Computed values

Crystal & Symmetry & Case & Theory & Remark & Result & observed \\
\hline
Ba2Ca2IBr7 & No. 8 & constrained to the Sr2Ca2IBr7 lattice & optB88-vdW & - & calculated band gap 3.70 eV & - \\
HgGa2SeTe3 & No. 1 & - & PET-OMat-S (machine-learned potential) & - & atomic volume 32.2 Å³/atom & - \\
Ca2Li3Ga & No. 8 & constrained to the Ca2Au3Ga lattice & r²SCAN & - & DOS within ~0.2 eV of EF 0.612 states/eV per atom; Drude ħω_p (rms average over x, y and z) 3.076 eV; bulk resistivity × MFP, directional mean 20.08 10⁻¹⁶ Ω m² & - \\
YN & P63/mmc & - & RPA@r2SCAN & - & E_f -1.79 eV per atom & YN (fcc, Fm-3m): formation enthalpy = -71.5 kcal/mol (298 K) \\
W3Mn & Cmmm & - & SevenNet-l3i5 (machine-learned potential) & doubtful: it relaxed to a cell whose proportions differ from the given one's by over 8% & lowest optical phonon frequency at Γ (imaginary shown as negative) 72.57 cm^-1 & - \\
RbAgPbF6 & P312 & - & DD-r2SCANH+SOC & - & calculated lowest direct bandgap 6.190 eV & - \\
Cu2ZnIn2Se5 & No. 8 & - & GGA-PBEsol & - & compression modulus 63 GPa & - \\
ZnWS4 & No. 15 & - & rVV10 & - & compression modulus 35 GPa & - \\
ordered Sn0.5Ge0.1Si0.4 & No. 44 & - & AM05 & - & atomic volume 27.5 Å³/atom & - \\
HgCd3Te4 & I-42m & - & r²SCAN & - & E_f -0.47 eV per atom & - \\
Ba3Rh6Zn2Cd & No. 12 & - & GGA-PBEsol & doubtful: it relaxed to a cell whose proportions differ from the given one's by over 8% & atomic volume 23.6 Å³/atom & - \\
MgSe & No. 36 & - & r²SCAN & - & compression modulus 50 GPa & MgSe (Fm-3m): bulk modulus = 62.8 GPa (powder, energy-dispersive X-ray diffraction under pressure) \\